First-principles data

r²SCAN+rVV10 predicts that Ag2CuSn [Pmm2] has a density of states within about 0.2 eV of the Fermi energy of 0.255 states/eV per atom. PET-OMAD-S (machine-learned potential) gives antiperovskite Ca3NBi [Pm-3m] a lowest q = 0 optical phonon frequency ν_opt (minus sign if imaginary) of 100.3 cm^-1. WC gives BaO6SnZr2 [Pmm2] a volume of 14.6 Å³ per atom. optB88-vdW gives a 2D slab of Bi2GeTe4 (ε_biax = -0.8% in plane) (remark: doubtful) an E_vac − E_VBM of 5.37 eV. As measured, LaScO3 (Pnma) at ambient pressure has a volume of 13.31 Å³/atom (diffraction). GGA-PBE gives lanthanum scandate [C2/m] (at a pressure of 12 GPa) a volume of 13.1 Å³ per atom. PET-OMat-S (machine-learned potential) predicts that PdRb2Te2 [Immm] (+1.5% (001) biaxial strain) has a lowest q = 0 optical phonon frequency ν_opt (minus sign if imaginary) of 42.35 cm^-1. PET-OMat-S (machine-learned potential) gives NiSiV [F-43m] a lowest q = 0 optical phonon frequency ν_opt (minus sign if imaginary) of 280.9 cm^-1. GGA-PBEsol gives CdPbSe2 [P3m1] an average electron effective mass of 0.34 m0.